DFT results

r2SCAN predicts that La8Ge5P (space group I-4) has a DOS-weighted average of E − EF over occupied Ge 4p states of -1.62 eV, a 3p-projected electron count per P site in the occupied bands of 3.8 and a DOS-weighted average of E − EF over occupied P 3p states of -2.83 eV. r²SCAN+rVV10 gives monoclinic C10H11ClO4S (space group No. 4) a CBM effective mass of 3.90 m_0. r2SCAN predicts that tetragonal CoIrSn4 (space group No. 123) has a λ_dip (reflectance) of 660 nm and a dip reflectivity R_dip of 49 %. r2SCAN gives hexagonal MgZrAu (space group No. 189) a V/N of 19.8 A^3/atom. r2SCAN gives tetragonal Mo4Al (space group No. 87) a 4d-projected electron count per Mo site in the occupied bands of 5.2, a DOS-weighted average of E − EF over occupied Mo 4d states of -2.52 eV, a 3p-projected electron count per Al site in the occupied bands of 2.2 and a DOS-weighted average of E − EF over occupied Al 3p states of -3.06 eV. r2SCAN predicts that fcc ErH3 has an interband contribution to ε2 at 0.5 eV of 17, an interband contribution to ε2 at 0.75 eV of 8.9, an interband contribution to ε2 at 1 eV of 6.7, an interband contribution to ε2 at 1.25 eV of 6.4, an interband contribution to ε2 at 1.5 eV of 7.1 and an interband contribution to ε2 at 2 eV of 14. r²SCAN+U predicts that tetragonal K2NpF8 (space group No. 139) has a saturation magnetization of 0.055 T. r²SCAN+rVV10 predicts that Sn-119 Moessbauer spectrometry of monoclinic RbLaSnS4 (space group No. 11) has a Sn Mössbauer isomer shift with respect to CaSnO3 or SnO2 of 1.23 mm/s, a quadrupole splitting ΔEQ of Sn of 0.51 mm/s, an EFG Vzz (Sn) of -5.97 ×10²¹ V/m² and an EFG asymmetry parameter η at the Sn site of 0.47. r²SCAN+rVV10 gives monoclinic C11H17CoNO7S2 (space group No. 15) a V/N of 9.8 A^3/atom. r2SCAN predicts that hexagonal Sc8IrGa3 (space group No. 186) has a mean atoms-in-molecules (AIM) charge on Sc of 1.36 e, a mean atoms-in-molecules (AIM) charge on Ir of -3.63 e and a mean atoms-in-molecules (AIM) charge on Ga of -2.43 e. r2SCAN gives rhombohedral CsPd2Hg (space group No. 166) a ΔHf of -0.21 eV/atom. r2SCAN gives LaYbO3 perovskite a V/N of 14.8 A^3/atom. In the lab, LaYbO3 (Pna21) shows a volume of 14.65 Å³/atom (diffraction). r2SCAN predicts that rhombohedral Sc8GeSe4S3 (space group No. 166) has a bare plasma frequency ωpl of 3.59 eV, a vF,rms of 4.45 ×10⁵ m/s, a ρ0 × λ of 18.5 ×10⁻¹⁶ Ω m², a ħω_p,min of 2.82 eV, a max. plasma freq. of 3.91 eV and a ρλ along the most favorable axis of 15.7 ×10⁻¹⁶ Ω m². r2SCAN predicts that cubic TiPdCuAl (space group No. 216) has an interband contribution to ε2 at 3 eV of 11 and an interband contribution to ε2 at 5 eV of 13. r2SCAN predicts that Ni2In-type MnCoSi has a net magnetization of 0.00 μB per atom. r²SCAN+U predicts that orthorhombic Fe4O3F5 (space group No. 63) has a ratio of bulk modulus to shear modulus of 2.51, a speed of longitudinal sound waves of 7.06 km s⁻¹, a transverse sound velocity of 3.60 km s⁻¹, an average sound velocity of 4.04 km s⁻¹, a Debye temp. of 536 K and a lower limit of lattice thermal conductivity of 1.6 W/(m·K). r²SCAN+rVV10 gives C11H9N3O4 (space group P21/m) a closest H–N contact distance of 1.06 Å, a closest H–O contact distance of 1.07 Å, a closest C–H contact distance of 1.08 Å, a closest C–O contact distance of 1.22 Å and a closest C–N contact distance of 1.33 Å. r2SCAN predicts that YIrSi (space group Pnma) has an interband contribution to ε2 at 3 eV of 13 and an interband contribution to ε2 at 5 eV of 8.4. r²SCAN+U shifted to the HSE06 gap gives rhombohedral Cs2NaTi3F12 (space group No. 166) a long-wavelength refractive index of 1.48, an ε_inf of 2.20, a n at 589 nm of 1.49, a long-wavelength birefringence of 0.048, a refractive-index anisotropy at 589 nm of 0.050 and a reciprocal dispersive power of 61. r2SCAN predicts that tetragonal GdRh2Si2 (space group No. 139) has a real part of the relative permittivity at 633 nm of -1.6 and an Im(ε) at 633 nm of 16. r2SCAN predicts that triclinic Ni7Pt2Cu (space group No. 2) has a ΔHf of -0.04 eV/atom. r²SCAN+U predicts that BaSrFe4O8 (space group Cmc21) has an EFG Vzz (Ba) of 4.25 ×10²¹ V/m², an EFG asymmetry parameter η at the Ba site of 0.09, a magnitude of the Ba quadrupole coupling constant of 24.3 MHz, a highest Ba NQR frequency of 12.2 MHz, an EFG Vzz (Sr) of -7.28 ×10²¹ V/m² and an EFG asymmetry parameter η at the Sr site of 0.40. r2SCAN gives LaPd12Bi3 (space group P4/mmm) a real part of the relative permittivity at 633 nm of 0.13 and an Im(ε) at 633 nm of 30. r2SCAN predicts that trigonal Tl2Rh2SnS6 (space group No. 162) has a CBM effective mass of 0.36 m_0.